First-principles data

formula; space group; system; theory; result; measured
InGa₂AlAs₄; Pm; -1.5% uniaxial strain along [100]; PBE0@PBE; calculated lowest direct bandgap 1.725 eV; -
Rb₄F₃Br; Pmmm; on the lattice of Cs4F3Br; PBEsol0; calculated lowest direct bandgap 5.991 eV; -
Sr2Hf2ZrO8; C2/m; -; evGW0@PBEsol; calculated lowest direct bandgap 6.704 eV; -
CsAu₂As; Cmcm; -; HSE; calculated lowest direct bandgap 1.756 eV; -
Pb₂SSe; -; nanosheet, +0.8% biaxial strain in its plane; r²SCAN; calculated lowest direct bandgap 1.851 eV; -
C₂Cl₁₆Si₆; P-1; -; HSE06+D3; calculated lowest direct bandgap 6.031 eV; -
AuAlS₂; P4₂/m; -; LDA; calculated lowest direct bandgap 3.573 eV; -
Al₄InP₂Sb₃; Imm2; +1.5% uniaxial strain along [001], other dimensions held; GGA-PBEsol; calculated lowest direct bandgap 0.673 eV; -
Li₂MgCl₄; Cmmm; on the lattice of Li2MgBr4; HSE; "calculated lowest direct bandgap 6.603 eV; hole effective mass (harmonic mean over directions) 2.790 m_0"; -
silicon dioxide; P6₂22; +2.4% uniaxial strain along [0001], other dimensions held; GW (G₀W₀@PBE); calculated lowest direct bandgap 8.786 eV; unstrained SiO2 (P42/mnm): optical gap 8.75 eV (single crystal, 290 K, optical absorption threshold)
SnPtS₄; P3m1; -; GW (G₀W₀@PBEsol); calculated lowest direct bandgap 2.081 eV; -
orthorhombic BaSi2; Pnma; +3.6% biaxial strain in the (100) plane; evGW@r2SCAN; calculated lowest direct bandgap 1.618 eV; BaSi2 (Pnma): smallest direct gap 1.39 eV (film, 500 nm, 295 K, direct absorption edge from photocurrent spectrum)
B5SbAs4; R3m; -; evGW0@PBEsol; calculated lowest direct bandgap 2.501 eV; -
In₇GaTe₃Se₅; P3m1; at 1.5 GPa; HSE06+D3; calculated lowest direct bandgap 0.711 eV; -
Hg₄ZnSeTe₄; R3m; -; PBE0-1/3; calculated lowest direct bandgap 1.001 eV; -
disilicon dinitride oxide; Cmc2₁; +2.4% shear strain between [100] and [001]; M08-HX; calculated lowest direct bandgap 8.263 eV; -